DFT results

We ran GGA-PBEsol on GaVO4 [Pmc21] and found that its calculated direct gap E$_{g}$,dir is 1.431 eV.
When indium monotelluride [P6$_{3}$/mmc] is calculated with HSE06@PBE, the calculated direct gap E$_{g}$,dir is 0.843 eV. When InTe (P63/mmc) is measured, the band gap is 2.1 eV (film, 1 layer, scanning tunnelling spectroscopy).
We ran PBE+D3 on Ga2AlAs2Sb [Cm] (-2.25% uniaxial strain along [001], other dimensions held) and found that its calculated direct gap E$_{g}$,dir is 0.502 eV.
When TiSn$_{2}$Se$_{6}$ [P-3m1] is calculated with optB88-vdW (remark: doubtful: the gap is so narrow that the bands may be crossed or inverted), the calculated direct gap E$_{g}$,dir is 0.359 eV.
When spinel ZnSc$_{2}$O$_{4}$ (+2% (001) biaxial strain) is calculated with rev-vdW-DF2, the calculated direct gap E$_{g}$,dir is 2.980 eV.
We ran HSE06@PBE on Pb$_{2}$MoWO$_{8}$ [I-4] (under uniaxial strain of -3% in the [110] direction, other dimensions fixed) and found that its calculated direct gap E$_{g}$,dir is 3.957 eV.
We ran HSE on a two-dimensional crystal of GeSb$_{2}$STe$_{3}$ (uniaxial strain ε$_{xx}$ = -1.6%, x ∥ shortest lattice vector) and found that its calculated direct gap E$_{g}$,dir is 0.723 eV.
When Al3PAs2 [I-4m2] is calculated with HSE06@PBE, the calculated direct gap E$_{g}$,dir is 2.534 eV.
When Mo$_{4}$S$_{5}$Se$_{3}$ [P3m1] ((0001)-plane biaxial strain: +2%, cell clamped out of plane) is calculated with r2SCAN+D3(BJ) (remark: doubtful: the gap is so narrow that the bands may be crossed or inverted), the calculated direct gap E$_{g}$,dir is 0.525 eV.
When Sb$_{2}$Sn$_{2}$O$_{7}$ [Fd-3m] is calculated with r²SCAN, the calculated direct gap E$_{g}$,dir is 2.684 eV.
We ran GLLB-SC on Sc$_{2}$InGaSe$_{6}$ [R3] and found that its calculated direct gap E$_{g}$,dir is 1.794 eV.
We ran HSE on BaAl$_{2}$HfO$_{6}$ [P4/mmm] and found that its calculated direct gap E$_{g}$,dir is 3.989 eV.
When barium gallate [Cc] (in the unit cell of PbGa$_{2}$O$_{4}$) is calculated with PBE0@PBE, the calculated direct gap E$_{g}$,dir is 5.497 eV.
When rutile germanium dioxide is calculated with HSE, the calculated direct gap E$_{g}$,dir is 2.710 eV. In the lab, GeO2 (P42/mnm) shows a band gap of 4.68 eV (rutile, 10 K, optical absorption).
We ran mBJ on AgCuGa2Se4 [I-4] and found that its calculated direct gap E$_{g}$,dir is 1.030 eV.
When Al3InN4 [I4/mmm] (on the lattice of Sc3InN4) is calculated with DFT-LDA, the calculated direct gap E$_{g}$,dir is 1.446 eV.
When HfTiO4 [P21/c] (+2.25% shear strain between [001] and [010]) is calculated with GLLB-SC, the calculated direct gap E$_{g}$,dir is 4.176 eV.
We ran DFT-LDA on demicheleite-(Cl) (bismuth sulfochloride) (+1% (001) biaxial strain) and found that its calculated direct gap E$_{g}$,dir is 1.758 eV. Measurements on unstrained BiSCl (Pnma) find a band gap of 1.9 eV (powder).
When Li$_{2}$ZrTeO$_{6}$ [R3] is calculated with PBE+rVV10L, the calculated direct gap E$_{g}$,dir is 3.301 eV.
We ran optB88-vdW on HZO [Pmn2$_{1}$] (at p = 20 GPa) and found that its calculated direct gap E$_{g}$,dir is 4.333 eV.
When h-BN [P63/mmc] is calculated with GW (G0W0 from LDA), the calculated direct gap E$_{g}$,dir is 4.977 eV. In the lab, BN (hexagonal (layered), P63/mmc) shows a smallest direct gap of 6.42 eV (film, 300 K, photocurrent excitation spectroscopy).
When MoSeTe [P3m1] (+1.5% (0001) biaxial strain) is calculated with DFT-LDA (remark: doubtful: the gap is so narrow that the bands may be crossed or inverted), the calculated direct gap E$_{g}$,dir is 0.246 eV.
We ran HSEsol on a sheet of MoSe2 and found that its calculated direct gap E$_{g}$,dir is 1.944 eV.
When Ga$_{3}$AlP$_{3}$As [Cm] ((010)-plane biaxial strain: +3%, cell clamped out of plane) is calculated with GGA-PBE, the calculated direct gap E$_{g}$,dir is 0.782 eV.